Computed values

At the HSE06+D3(BJ) level, a (110) film of zinc sulfide (about 10 Å thick, with O for the outermost S) shows a theoretical min. direct gap of 2.497 eV.

According to LAK, hexagonal indium nitride has a theoretical min. direct gap of 0.260 eV. In the lab, it shows a band gap of 0.7 eV (300 K, direct).

At the HSEsol level, a sheet of Janus SnSSe (P3m1) (1 layer) shows a theoretical min. direct gap of 2.100 eV.

According to HSE06@PBE, the In2PAs (11-20) surface (P3m1) (8.4 Å film) has a theoretical min. direct gap of 1.895 eV.

According to HSE06@PBE, chalcopyrite magnesium silicon nitride (I-42d) has a theoretical min. direct gap of 4.976 eV. As measured, MgSiN2 (Pna21) has a smallest direct gap of 6.35 eV (film, optical transmittance).

At the GLLB-SC level, a sheet of alpha-SnSe (Pnma) (2 layers) shows a theoretical min. direct gap of 1.705 eV. As measured, bulk SnSe (orthorhombic layered, Pnma) has a smallest direct gap of 1.06 eV (single crystal, 300 K, spectroscopic ellipsometry).

At the LDA level, a sheet of Hg2GeO4 (Fddd) (1 layer) (remark: doubtful: it relaxed to a cell whose proportions differ from the given one's by over 8%) shows a theoretical min. direct gap of 2.900 eV.

According to SCAN, GeSi3 (Pmma) has a theoretical min. direct gap of 0.885 eV.

According to HSE06@PBE, a (110) film of barium sulfide (about 11 Å thick, with Pb for the outermost Ba) has a theoretical min. direct gap of 1.316 eV.

According to r2SCAN, the calcium carbide-II (010) surface (8.2 Å film) has a theoretical min. direct gap of 2.470 eV.

According to HSE06@PBE, the PbSb2O6-type calcium metaantimonate (11-20) surface (7.9 Å film) has a theoretical min. direct gap of 3.429 eV.

At the HSE06 level, a (001)-oriented surface of open-framework silicon (Si24) (Cmcm) (12.7 Å film, hydrogen-capped) shows a theoretical min. direct gap of 1.173 eV. Experimentally, bulk Si (Cmcm) has a smallest direct gap of 1.51 eV (single crystal, optical absorption).